crystal	space group	system	theory	result	lab value
WAl6O12	R-3, no. 148	under an applied pressure of 2 GPa	mBJ	calculated electronic band gap 4.1 eV	-
Ir2SbAsSe2	P21	-0.75% uniaxial strain along [001]	DFT-PBEsol	average volume per atom 19 Å^3/atom	-
GaCo4Y	F-43m, no. 216	-1% axial strain in the [001] direction	DFT-PBEsol	magnetic moment per atom 0.7 μB per atom	unstrained GaCo4Y (alloy, P6/mmm): saturation moment per atom 0.7167 μB (4 K, magnetisation to 9 T)
Al2In2SbAs3	P-4m2, no. 115	-	PBEsol+D3(BJ)-ATM	ΔH_f -0.2 eV/atom	-
Ga2PtRu	P4/mmm, no. 123	-	DFT-r2SCAN	ΔH_f -0.5 eV/atom	-
PdMn3B2	Fmm2	-	DFT-r2SCAN	wavenumber of the lowest-lying optical phonon at the Brillouin zone centre (negative if imaginary) -190.2 cm-1	-
ZnZr3Hf2	P4/mmm, no. 123	-	DFT-PBEsol	ΔH_f -0.1 eV/atom	-
hexagonal cadmium sulfide	-	-1% axial strain in the [0001] direction	LC-ωPBE	calculated electronic band gap 7.1 eV	unstrained CdS (P63mc): band gap 2.42 eV (bulk)
AlB4N4P	R3m, no. 160	applied [11-20]–[1-100] shear of +1.2%	PET-OMat-S (machine-learned potential)	wavenumber of the lowest-lying optical phonon at the Brillouin zone centre (negative if imaginary) 152.0 cm-1	-
ZrTiC	R-3m, no. 166	-	HISS	DOS near E_F (about ±0.2 eV) 0.430 states/eV per atom	-
MnCu2I4	I-42m, no. 121	at the lattice parameters of Cu2CoI4	DFT (LDA)	highest spin moment of any atom 4.576 Bohr magnetons	-
GaNiHf	I4mm, no. 107	-	optPBE-vdW	in-plane ρ_0 × λ (⊥ c) 8.485 10⁻¹⁶ Ω m²; (ρλ)_c 11.90 10⁻¹⁶ Ω m²	-